Within PBE, SiO₂ (#119) is found to have a ΔEf of -2.76 eV atom⁻¹. Experimentally, SiO2 (tridymite) has a formation enthalpy of -217.1 kcal/mol.
Ca(BF₄)₂ (#4) was studied in r2SCAN, where its ΔEf equals -3.44 eV atom⁻¹.
Cd₃BeS₄ (#121) was studied in r2SCAN, where its ε_elec from r2SCAN equals 5.44.
BaGeO₃ (#186) (treated as non-magnetic) was studied in r2SCAN+U+rVV10, where its theoretical density equals 6.17 g cm⁻³. When BaGeO3 (hexagonal) is measured, the density is 4.73 g/cm³.
Within r2SCAN+U, NaLiFeO3 (C2/c) is found to have a largest atomic magnetic moment of 3.23 μB, a magnetisation μ0M of 0.00 T and an energy of the lowest non-ferromagnetic order relative to the ferromagnetic state of -68 meV per magnetic atom.
Ni₂BeH (#115) was studied in r2SCAN, where its cell volume per atom equals 7.7 Å3/atom.
ZrTiAl (#194) was studied in r2SCAN, where its theoretical density equals 4.96 g cm⁻³, its energy relative to the most stable decomposition products equals 35 meV/atom, its crystal binding energy relative to isolated atoms equals 5.02 eV atom⁻¹ and its total DOS at the Fermi energy equals 0.93 per eV per atom.
Cr₂F₅ (#15) was studied in r2SCAN, where its energy separation between spin-up and spin-down conduction band minima equals 0.00 eV.
Within r2SCAN+U, La₃CdMn₄O₁₂ (#167) is found to have a calculated bandgap of 0.00 eV.
Within r2SCAN+U, RbCr₂F₆ (#22) is found to have a theoretical density of 3.18 g cm⁻³.
Within r2SCAN, Tm₃Ir (#62) is found to have a ΔEf of -0.70 eV atom⁻¹.
La₄Cu₃ReO₁₂ (#194) was studied in r2SCAN, where its ΔEf equals -2.47 eV atom⁻¹.
CrThO4 (I41/amd) was studied in r2SCAN+U+rVV10, where its magnetic moment per atom equals 0.00 μB per atom.
Within r2SCAN, LaNi₃Rh₂ (#191) is found to have a ΔEf of -0.26 eV atom⁻¹.
Rb₂ZnSiO₄ (#7) was studied in PBE, where its cell volume per atom equals 16.2 Å3/atom.
Fe₄SiP (#174) was studied in r2SCAN, where its theoretical density equals 6.95 g cm⁻³, its crystal binding energy relative to isolated atoms equals 4.71 eV atom⁻¹ and its total DOS at the Fermi energy equals 0.51 per eV per atom.
Within r2SCAN+rVV10, CsMoTc2As3 (P21/m) is found to have a cell volume per atom of 25.3 Å3/atom.
Within r2SCAN, GdGaWO₆ (#2) is found to have a largest atomic magnetic moment of 6.86 μB, a magnetisation μ0M of 0.00 T and an energy of the lowest non-ferromagnetic order relative to the ferromagnetic state of -1.3 meV per magnetic atom.
Sc₂CF₂ MXene (#164) was studied in PBE, where its cell volume per atom equals 13.9 Å3/atom.
Within r2SCAN+rVV10, GeTe (Cmc21) is found to have a bulk modulus K of 26 GPa. In the lab, GeTe (R3m) shows a bulk modulus of 49.9 GPa.
Cs₂KPdAu (#194) was studied in PBE, where its theoretical density equals 4.72 g cm⁻³, its energy relative to the most stable decomposition products equals 67 meV/atom and its crystal binding energy relative to isolated atoms equals 1.87 eV atom⁻¹.
Within r2SCAN+U+rVV10, NaFeO₂ (#122) is found to have a magnetic moment per atom of 0.00 μB per atom. As measured, NaFeO2 (R-3m) has a saturation moment per atom of 1.25 μB (in a saturating field, pulsed-field magnetization to 25 T).
Within mBJ, MgIn₂SnSb₄ (#82) is found to have a calculated Eg^dir − Eg (mBJ) of 0.00 eV.
Within r2SCAN, Zr₄CrSi₃ (#140) is found to have a bulk modulus K of 126 GPa.
LaSb₃F₁₂ (#8) was studied in r2SCAN+D3, where its ΔEf equals -2.95 eV atom⁻¹.
Within r2SCAN+rVV10, Tl3OI (P63/mmc) is found to have a cell volume per atom of 28.5 Å3/atom.
RaRu2O6 (Fd-3m) was studied in r2SCAN, where its largest atomic magnetic moment equals 1.39 μB, its magnetisation μ0M equals 0.00 T and its energy of the lowest non-ferromagnetic order relative to the ferromagnetic state equals -126 meV per magnetic atom.
Within r2SCAN+rVV10, Sr(OH)₂·H₂O (#44) is found to have a theoretical density of 3.23 g cm⁻³.
LaMg₂Si₂ (#123) was studied in PBE, where its theoretical density equals 3.73 g cm⁻³, its energy relative to the most stable decomposition products equals -20 meV/atom, its crystal binding energy relative to isolated atoms equals 3.75 eV atom⁻¹ and its total DOS at the Fermi energy equals 0.32 per eV per atom.
NaLiAuBi (#59) was studied in r2SCAN+rVV10, where its theoretical density equals 7.74 g cm⁻³, its energy relative to the most stable decomposition products equals 35 meV/atom and its crystal binding energy relative to isolated atoms equals 2.69 eV atom⁻¹.
phosphammite ((NH₄)₂HPO₄) was studied in r2SCAN+rVV10, where its ΔEf equals -1.10 eV atom⁻¹. In experiments on it, the formation enthalpy is -1574 kJ/mol (monoclinic, 298 K).
Within r2SCAN, CeNiGe3 (Cmmm) is found to have a cell volume per atom of 18.8 Å3/atom.